Q: What does DFT-HSE06 give for the Zn_Co defect in Ni2CoFeB2 [#8] (1 in 6)?
A: The near-Fermi-level density of states (DOS, window half-width ≈ 0.4 eV) is 0.238 states/eV per atom, the spin polarization P close to the Fermi level is -6.93 %, the total magnetic moment per cell is 28.07 Bohr magnetons and the maximum local spin moment is 3.034 Bohr magnetons.

Experiment gives bulk VLaO4 (monoclinic monazite, P21/c) a band gap of 3.5 eV (powder).
Task: estimate the DFT (LDA) result for the (001) surface of VLaO4 [#88] (11.9 Å film).
Answer: theoretical Eg 2.98 eV

Task: estimate the DFT-PBEsol result for Rh4Zr4SbAs3 [#215].
Answer: average electronic part of the relative permittivity 16.80, isotropically averaged refractive index n(λ → ∞) 4.099 and refractive index difference ne − no 0.000

Task: estimate the DFT-r2SCAN result for the (010) surface of Hf3Fe2Si4 [#12] (7.8 Å film).
Answer: magnetization M 0.42 μB/atom

Task: estimate the r²SCAN+SOC result for the (10-11) surface of Ca4Pt3 [R-3m] (4.1 Å film).
Answer: theoretical Eg 0.00 eV

Task: estimate the DFT-HSE06 result for the (0001) surface of Mg4Ca3 [#176] (5.4 Å film) (remark: doubtful).
Answer: near-Fermi-level density of states (DOS, window half-width ≈ 0.2 eV) 1.085 states/eV per atom

Q: What does HSE06+D3 give for ZnYPS [#166]?
A: The average electron effective mass is 0.37 mₑ.

Task: estimate the N12-SX result for the (100) surface of KLi2F3 [I4/mmm] (3.8 Å film).
Answer: theoretical minimum direct band gap 7.532 eV

Task: estimate the HSEsol result for the V_N^0 defect (next to 3 Hf, 1 Sc and 2 Zr) in ZrHf2ScN4 [#10] (32-atom cell).
Answer: near-Fermi-level density of states (DOS, window half-width ≈ 0.4 eV) 0.229 states/eV per atom

Q: What does DFT-r2SCAN give for the Mo_Fe defect (site 4 of 5) in Ni2Pt3Fe7 [#10] (1 in 14) (remark: doubtful)?
A: The near-Fermi-level density of states (DOS, window half-width ≈ 0.4 eV) is 0.648 states/eV per atom, the spin polarization P close to the Fermi level is -53.15 %, the total magnetic moment per cell is 41.13 Bohr magnetons and the maximum local spin moment is 3.066 Bohr magnetons.

Task: estimate the DFT (LDA) result for the Pd_Si defect (9-fold site) in Nb5Si3 [#69] (1 in 12) (remark: doubtful: it includes the strain energy of another functional's geometry).
Answer: substitutional energy 1.95 eV

Q: What does optB86b-vdW give for PtVSe3Te [#6] (remark: doubtful: it includes the strain energy of another functional's geometry)?
A: The E_form is -0.46 eV/atom.

Q: What does DFT-PBEsol give for the (110) surface of NaH3ZnO3 [#106] (7.6 Å film)?
A: The theoretical Eg is 3.18 eV.

Task: estimate the DFT-r2SCAN result for the Sc_Ta defect (site 1 of 2) in NbTa2Hf3C6 [#156] (1 in 6).
Answer: lattice parameter a 3.222 Å, c-axis length 15.79 Å, mean dopant–neighbour distance over the 6 closest atoms 2.292 Å and volume change per atom 0.454 %

Task: estimate the PBEsol+D3 result for a neutral Sb vacancy in Cs3Rb2CuSb2 [R-3m] (32-atom cell) (remark: doubtful).
Answer: total magnetic moment per cell 0.245 Bohr magnetons and maximum local spin moment 0.025 Bohr magnetons

Task: estimate the DFT-PBEsol result for the (110) surface of BiAu2Mg [#123] (4.8 Å film).
Answer: E_vac − EF 3.87 eV

Task: estimate the PBEsol+D3(BJ) result for a (11-20) thin film of In4P3As (about 10 Å thick ({110} on the underlying cubic axes), with N for the outermost As).
Answer: CBM depth below vacuum 4.23 eV

Task: estimate the DFT-PBEsol result for the (010) surface of Sc6Te2Se [#12] (5.7 Å film).
Answer: E_vac − EF 3.24 eV

Q: What does DFT-HSE06 give for a (110) thin film of CuAuLa2 (about 8 Å thick (on the ordered crystal's own axes), with Ag for the outermost Au)?
A: The E_vac − EF is 2.98 eV.

Q: What does LAK give for Ti2MnIn2S6 [#12]?
A: The maximum local spin moment is 4.308 Bohr magnetons.

Q: What does DFT-HSE06 give for GaAg2BO4 [#82]?
A: The theoretical Eg is 2.10 eV.

Task: estimate the vdW-DF-cx result for the V_Ge^0 defect in RhCaGeSi2 [#107] (25-atom cell, from the pure elements) (remark: doubtful: it includes the strain energy of another functional's geometry).
Answer: formation energy E_f 2.10 eV

Task: estimate the LDA (VWN) result for an ultrathin sheet of Ga2TeS [#12] (1 layer).
Answer: average electron effective mass 0.19 mₑ

Q: What does r²SCAN+D3(BJ) give for an ultrathin sheet of TaSn2TiS8 [#10] (3 layers) (remark: doubtful)?
A: The E_vac − EF is 5.81 eV.

Task: estimate the DFT-PBEsol result for Mo2WNb [#216].
Answer: incompressibility 265 GPa

Q: What does DFT-HSE06 give for Zn2PAt [#122]?
A: The theoretical Eg is 2.09 eV.

Task: estimate the r²SCAN+D4 result for the (11-20) surface of MgCd3SeTe3 [P3m1] (11.3 Å film).
Answer: theoretical minimum direct band gap 1.935 eV

Experimentally, AlOs (Pm-3m) has a band gap of 0 eV (a metal, no gap).
Q: What does HSEsol give for B2 AlOs?
A: The theoretical Eg is 0.00 eV.

Q: What does DFT-HSE06 give for HgCdMg2Se4 [#8]?
A: The average distance from Mg to its 4 nearest neighbors is 2.592 Å.

Task: estimate the DFT-PBEsol result for the Cu_Pd defect (site 2 of 3) in ZnPd4Ba2As3 [#115] (1 in 16).
Answer: substitutional energy 0.50 eV

Q: What does DFT (LDA) give for Pb substituting for Al (site 2 of 3) in In3Al3P5Sb [P3m1] (1 in 12)?
A: The near-Fermi-level density of states (DOS, window half-width ≈ 0.4 eV) is 0.097 states/eV per atom.

Task: estimate the DFT-r2SCAN result for a neutral Se vacancy (site 5 of 5) in MgZn5SSe5 [Cm] (36-atom cell).
Answer: average displacement of first-nearest-neighbor atoms away from the defect site -0.280 Å and largest displacement magnitude among host-lattice atoms 0.677 Å